Calculations on trigonal HfSSe (P3m1) with HSE06@PBE yield a calculated band gap of 1.35 eV.
Calculations on a (100) slab of orthorhombic hafnium zirconium nitride (HfZrN₂) (Pmmn) (4.7 Å thin film) with r2SCAN (remark: doubtful: it includes the strain energy of another functional's geometry) yield a surface energy of 2.68 J/m².
With PBE+D3(BJ), we obtain for a sheet of HfZrTaSe6 (Cm) (2 layers) a mean distance to the nearest neighbour of 2.630 Å, a height between the outermost atoms of 9.387 Å and a mean spacing of the layers of 6.090 Å.
Calculations on cubic VFeBi intermetallic (F4̄3m) with r2SCAN+rVV10 yield a volume of 16.9 Å³ per atom.
Calculations on TiSiN2O (Cc) with PBE yield a formation energy of -1.71 eV per atom.
With PBEsol, we obtain for a substitutional selenium impurity at the phosphorus site in trigonal manganese titanium phosphide (MnTiP₂) (P3̄m1) (25% Se doping) a density of states within about 0.4 eV of the Fermi level of 0.710 states/eV per atom, a spin polarisation near the Fermi level of -19.68 %, a net spin moment of the cell of 5.561 μB and a largest spin moment on one atom of 2.798 μB.
With LDA, we obtain for a (001) slab of orthorhombic ZrSi₂ (zirconium disilicide) (Fddd) (11.2 Å thin film) a calculated band gap of 0.00 eV. In the lab, bulk ZrSi2 (Cmcm) shows a band gap of 0 eV (metallic, no gap).
Calculations on a neutral vacancy on the zirconium sublattice (site 2 of 2) in orthorhombic hafnium zirconium oxide (HfZr₃O₈) (Amm2) (pure-element reservoirs, 24-atom supercell) with PBEsol yield a formation energy of 16.97 eV.
With PBE+D3(BJ), we obtain for tetragonal cadmium zinc telluride (CdZnTe₂) (I4̄2d) a formation energy of -0.38 eV per atom.
Calculations on trigonal CdGeN₂ (cadmium germanium nitride) (P3m1) with PBE (remark: doubtful: it includes the strain energy of another functional's geometry) yield a formation energy of 0.39 eV per atom.
With LDA, we obtain for a sheet of SnSiS2Te2 (Pm) (2 layers) a density of states within about 0.2 eV of the Fermi level of 0.378 states/eV per atom.
Calculations on the (001) surface of Ru2Rh (C2/c) (4.2 Å film) with LDA yield a surface energy of 2.90 J/m².
With LDA, we obtain for rhombohedral yttrium scandium indium nitride (Y₂Sc₂InN₅) (R3m) a calculated widest gap near the Fermi level of 0.512 eV and a calculated gap between filled and empty levels of 0.512 eV.
Calculations on a substitutional gallium impurity at the tin site (site 1 of 2) in trigonal Sn₃N₄ (tin nitride) (P31c) (1 in every 12 substituted) with HSE06 (remark: doubtful) yield a calculated widest gap near the Fermi level of 1.026 eV and a net spin moment of the cell of 1 μB. Measurements on undoped Sn3N4 (γ, spinel, Fd-3m) find a band gap of 1.55 eV.
With PET-OMat-S (machine-learned potential), we obtain for a substitutional gold impurity at the cadmium site in cubic ZrCd₂ intermetallic (Fd3̄m) (1 in every 16 substituted) a substitution energy of -0.46 eV.
With LDA, we obtain for a (112̄0) slab of trigonal magnesium cadmium zinc oxide (MgCdZn₂O₄) (P3m1) (8.3 Å thin film) an ionization potential of 5.73 eV.
Calculations on HfTiO4 (Pmn21) with PBEsol (remark: doubtful: it includes the strain energy of another functional's geometry) yield a formation energy of -3.28 eV per atom. Measurements on HfTiO4 (orthorhombic alpha-PbO2 type, disordered, Pbcn) find a formation enthalpy of -2034 kJ/mol, or -3.513 eV/atom (powder, 298 K, oxide-melt solution calorimetry with tabulated oxide enthalpies).
With PBE, we obtain for a (112̄0) slab of rhombohedral Al₂O₃ (alumina) (R3̄) (4.8 Å thin film) (remark: doubtful: it includes the strain energy of another functional's geometry) a surface energy of 1.47 J/m². In the lab, Al2O3 (phase not stated) shows a mean surface energy of 0.905 J/m² (face).
Calculations on neutral lithium at an interstitial site in hexagonal yttrium scandium aluminum oxide (Y₂ScAlO₆) (P6̄m2) (supercell of 30 atoms) with LDA (remark: doubtful) yield a net spin moment of the cell of 0.000 μB and a largest spin moment on one atom of 0.000 μB.
With PBEsol+D3(BJ), we obtain for zinc-blende silicon carbide(110) (6.2 Å layer with hydrogen surface passivation) an electron affinity of 2.80 eV.
Calculations on a substitutional zirconium impurity at the scandium site (site 1 of 2) in monoclinic sodium lithium scandium sulfide (Na₂LiSc₃S₆) (P2/m) (1 in every 6 substituted) with PBE (remark: doubtful) yield a net spin moment of the cell of 0.176 μB and a largest spin moment on one atom of 0.035 μB.
With HSE06+D3(BJ), we obtain for trigonal In₂PSb(112̄0) (P3m1) (8.9 Å thin film) a calculated band gap of 1.65 eV.
Calculations on the (11-20) surface of Cs2TiPCl (P-6m2) (8.5 Å film) with PBEsol yield a mean distance to the nearest neighbour of 2.979 Å, a distance between the film's outermost nuclei of 7.695 Å and a shortest distance between two atoms of 2.357 Å.
With PBE, we obtain for a neutral Mo vacancy (next to 3 S and 3 Se) in MoWS3Se (P3m1) (36-atom cell, from the pure elements) (remark: doubtful: it includes the strain energy of another functional's geometry) a formation energy of 5.42 eV.
With LDA, we obtain for cubic WO₃ (tungsten trioxide) (Pm3̄m) a volume of 13.5 Å³ per atom. In the lab, WO3 (P21/c) shows a volume of 13.24 Å³/atom (diffraction).
With PET-MAD-S 1.6 (machine-learned potential), we obtain for orthorhombic WSnS₂Te₂(110) (Imm2) (10.7 Å thin film) a surface energy of 0.32 J/m².
Calculations on rock-salt indium nitride(110) (6.6 Å thin film) with PBEsol yield a work function of 4.60 eV.
With PBEsol, we obtain for a neutral vacancy on the oxygen sublattice (site 2 of 6) in trigonal magnesium cadmium zinc oxide (Mg₂CdZn₃O₆) (P3m1) (supercell of 48 atoms) a mean outward shift of the defect site's first shell of neighbours of -0.019 Å and a largest shift of a host atom of 0.201 Å.
With PET-OMat-S (machine-learned potential), we obtain for ScSnGeSbSe5 (P3m1) (remark: doubtful: it includes the strain energy of another functional's geometry) a formation energy of -0.66 eV per atom.
Calculations on orthorhombic Ti₂SeS(100) (Imm2) (5.0 Å thin film) with r2SCAN yield a density of states within about 0.2 eV of the Fermi level of 0.780 states/eV per atom.
With PET-OMAD-S+D3(BJ) (machine-learned potential), we obtain for a 2D sheet of CdI2-type magnesium bromide (1 ML) a cleavage energy of 0.30 J/m².
Calculations on a neutral vacancy on the hafnium sublattice (site 1 of 2) in cubic hafnium nickel lead silicide (Hf₄Ni₄PbSi₃) (P4̄3m) (pure-element reservoirs, 24-atom supercell) with PBE (remark: doubtful: it includes the strain energy of another functional's geometry) yield a formation energy of 4.61 eV.